Simulation summary

| Compound | Symmetry | System | Method | Volume per atom [Å3/atom] | measured |
|---|---|---|---|---|---|
| La2GeBr2 | R-3m, no. 166 | - | r2SCAN+rVV10 | 33.4 | - |
| Ti3Mo | Immm, no. 71 | - | r2SCAN | 16.6 | - |
| Cu2GaAlSe4 | P2221 | - | r2SCAN+rVV10 | 21.4 | - |
| rubidium ferrite | P41212, no. 92 | - | r2SCAN | 17.1 | RbFeO2 (Pbca): volume = 16.86 Å³/atom (298 K, diffraction) |
| copper silver selenide | C2/m, no. 12 | - | r2SCAN+rVV10 | 18.4 | AgCuSe (Pmmn): volume = 17.57 Å³/atom (diffraction) |
| Zr3Fe2H9 | P2/m, no. 10 | - | r2SCAN | 8.2 | - |
| Cu2SiTe3 | C2, no. 5 | - | r2SCAN | 26.0 | - |
| sodium sulfide | P4/nmm, no. 129 | - | r2SCAN | 21.7 | Na2S (Fm-3m): volume = 23.39 Å³/atom (diffraction) |
| LaAgAs2 | P4/nmm, no. 129 | - | r2SCAN | 22.7 | - |
| Y2Ir3Al | R-3m, no. 166 | - | r2SCAN | 17.8 | - |
| Mn2Ga | P6/mmm, no. 191 | - | PBE | 13.1 | - |
| tin(II) bromide | Pnma, no. 62 | - | r2SCAN+rVV10 | 32.9 | - |
| isoferroplatinum (FePt3) | - | - | r2SCAN | 14.6 | volume = 14.42 Å³/atom (diffraction) |
| Pt2SeI2 | I-4m2, no. 119 | - | r2SCAN+rVV10 | 27.9 | - |
| Li3FeN2 | Ibam | - | r2SCAN | 9.2 | - |
| Mg2AlSbN4 | Pc, no. 7 | - | r2SCAN+rVV10 | 12.5 | - |
| IrPTe | Pmn21, no. 31 | - | r2SCAN+D4 | 19.1 | - |
| CeHf3N5 | Cmcm, no. 63 | - | PBE | 12.8 | - |
| RbUF4 | P-6, no. 174 | - | r2SCAN | 16.3 | - |
| K2AgVS4 | C2/c, no. 15 | nonmagnetic calculation | r2SCAN+rVV10 | 25.4 | K2AgVS4 (Fddd): volume = 26.18 Å³/atom (diffraction) |
| La2Zn17 | R-3m, no. 166 | - | PBE | 16.9 | volume = 16.89 Å³/atom (diffraction) |
| Li4PtCdGe2 | R3m, no. 160 | - | r2SCAN | 14.9 | - |
| titanium monohydride | I-4m2, no. 119 | - | PBEsol | 9.5 | - |
| bismuth sulfobromide | Pnma, no. 62 | - | HSE06+D3 | 25.8 | volume = 26.00 Å³/atom (diffraction) |